Task: estimate the HSE06 result for Ba3MgO9Ta2 (P-3m1).
Answer: a 5.773 angstrom and c 7.095 angstrom
In experiments on Ba3MgO9Ta2 (P-3m1), a = 5.774, c = 7.095 Å (hexagonal perovskite, ceramic, 298 K).

Task: estimate the r2SCAN result for calcite-type BFeO3 (R-3c).
Answer: a 4.624 angstrom and c 14.487 angstrom
In experiments on it, a = 4.626, c = 14.493 Å (diffraction).